Crystal	Space group	System	Method	Computed band gap Eg [eV]	observed
magnesium lanthanum tin oxide MgLa₂SnO₆	R3̄, No. 148	on the lattice of MgLa2VO6	MS-B86bl	4.96	-
chalcopyrite zinc tin antimonide	-	-1% biaxial strain in the (110) plane	HSEsol+SOC	0.38	unstrained ZnSnSb2 (I-42d): band gap = 0.4 eV
ordered Hg₀.₂Zn₀.₈Se₀.₂Te₀.₈	Cm, No. 8	at 1.5 GPa	HSE06 hybrid DFT	1.44	-
Ca-Sc-Pt compound CaSc₂Pt₃	P4/mmm, No. 123	-	HSE06 hybrid DFT	0.00	-
C₄H₁₀N₂S₄	P2₁/c, No. 14	-	rVV10	0.39	-
cubic perovskite strontium ferrate(IV)	Pm3̄m, No. 221	+1% biaxial strain in the (001) plane	r2SCAN meta-GGA	0.00	SrFeO3 (Pm-3m): band gap = 0.0 eV (film, ellipsometry)
Ga₃PBi₂	P4/mmm, No. 123	-	SCAN	0.00	-
LiCu₂TaSeS₃	C2, No. 5	-	sX-LDA	2.52	-